Computed values

With r²SCAN, we obtain for Lu2O2(O2) (space group #12) (remark: without LO-TO splitting) a top zone-centre optical mode of 914 cm⁻¹. Calculations on Ruddlesden-Popper Ba2ZrO4 (space group I4/mmm) with r2SCAN0 (remark: without LO-TO splitting) yield a top zone-centre optical mode of 553 cm⁻¹. Calculations on the bismuth tungsten oxide Bi2W2O9 (space group #60) with r2SCANh (remark: without LO-TO splitting) yield a top zone-centre optical mode of 1047 cm⁻¹. With r2SCANh, we obtain for corundum (Al2O3) (remark: without LO-TO splitting) a top zone-centre optical mode of 769 cm⁻¹. As measured, it has a highest zone-centre phonon of 751 cm⁻¹ (corundum, ceramic, Raman backscattering). With r²SCAN, we obtain for the lanthanum bismuth oxide LaBiO3 (space group #161) (remark: without LO-TO splitting) a top zone-centre optical mode of 546 cm⁻¹. With HSEsol, we obtain for the indium aluminum antimonide InAlSb2 (space group #115) (remark: without LO-TO splitting) a top zone-centre optical mode of 321 cm⁻¹. With r2SCANh, we obtain for Li3Zn2SbO6 (space group #12) (remark: without LO-TO splitting) a top zone-centre optical mode of 653 cm⁻¹. Calculations on Ni2FeSbO6 (space group #146) with r2SCAN+U (remark: without LO-TO splitting) yield a top zone-centre optical mode of 665 cm⁻¹. Calculations on Li4Co3Sn3Nb2O16 (space group #8) with r2SCAN+U (remark: without LO-TO splitting) yield a top zone-centre optical mode of 790 cm⁻¹. With r2SCANh, we obtain for β-Mg3As2 (remark: without LO-TO splitting) a top zone-centre optical mode of 295 cm⁻¹. Calculations on the barium tungsten oxide Ba3W2O9 (space group #167) with r2SCANh (remark: without LO-TO splitting) yield a top zone-centre optical mode of 884 cm⁻¹. With r2SCAN+U, we obtain for Ca2Mn(OH)6 (space group #14) (remark: without LO-TO splitting) a top zone-centre optical mode of 3757 cm⁻¹. Calculations on Tb4O4S3 (space group #38) with r2SCANh (remark: without LO-TO splitting) yield a top zone-centre optical mode of 569 cm⁻¹. With r2SCANh, we obtain for double perovskite Sr2DyTaO6 (remark: without LO-TO splitting) a top zone-centre optical mode of 817 cm⁻¹. Calculations on the scandium indium sulfide ScInS3 (space group #141) with r2SCAN+rVV10 (remark: without LO-TO splitting) yield a top zone-centre optical mode of 383 cm⁻¹. With r2SCAN0, we obtain for AgSbSiO5 (space group #52) (remark: without LO-TO splitting) a top zone-centre optical mode of 1095 cm⁻¹.